Calculated properties

demicheleite-(Cl) (bismuth thiochloride), uniaxial strain ∥ [010]: -3% | HSE06@PBE | calculated minimum direct band gap 2.648 eV [experiment: unstrained BiSCl (Pnma): band gap = 1.89 eV (experimental value quoted from Springer Materials)]
LuAgV4O12 in P-1 | PBEsol | VRH shear modulus G 22.82 GPa | E_VRH 56.26 GPa | VRH Poisson's ratio 0.233 | longitudinal wave speed c_L in a polycrystal 3.913 km/s | transverse elastic wave velocity in the polycrystal 2.310 km/s
orthorhombic Ru3Co5 in #25, biaxially strained by -3% in the (010) plane | MACE-MPA-0 (machine-learned potential) | strain energy 32.14 meV atom⁻¹ | mean in-plane stress σ_∥ (positive = tensile) -14.54 GPa
W7Nb in P-4m2, +1.6% uniaxial strain along [100], other dimensions held | LDA | calculated band-gap energy 0.00 eV
tetragonal strontium tungsten oxide in #141 | PBE | VRH shear modulus G 22.08 GPa | E_VRH 58.93 GPa | elastic tensor component C11 112.5 GPa | elastic tensor component C12 19.60 GPa | elastic tensor component C13 35.95 GPa
PtS2 in P-3m1 | optB88-vdW | bulk modulus 54 GPa
Pd3Fe in Pmmn | vdW-DF (remark: doubtful: it includes the strain energy of another functional's geometry) | formation energy -0.10 eV/atom [experiment: Pd3Fe (Pm-3m): formation enthalpy = -63.99 kJ/mol (high-temperature direct synthesis calorimetry)]
rock-salt lanthanum monophosphide | RPBE (remark: doubtful) | density of states within about 0.2 eV of the Fermi energy 0.058 states/eV per atom
tetragonal WRhCo2 in #123 | PBE | V/N 12.6 Å^3/atom
ZrTiS4 in P-4m2 | PBEsol | V/N 18.8 Å^3/atom
trigonal In2AlN2Sb in #156 | SCAN (remark: doubtful: it includes the strain energy of another functional's geometry) | formation energy -0.39 eV/atom
HfNbCN in P4/mmm, +1.5% biaxial strain in the (001) plane | LDA | density of states within about 0.2 eV of the Fermi energy 0.353 states/eV per atom | mean carrier speed at the Fermi energy 8.001 10⁵ m/s